K2BaS12O12 (P2/c): theory against experiment

Volume
- calculated, r2SCAN: 20.28 Å³/atom
- expt.: 19.64 Å³/atom (diffraction)
- expt.: 19.73 Å³/atom (diffraction)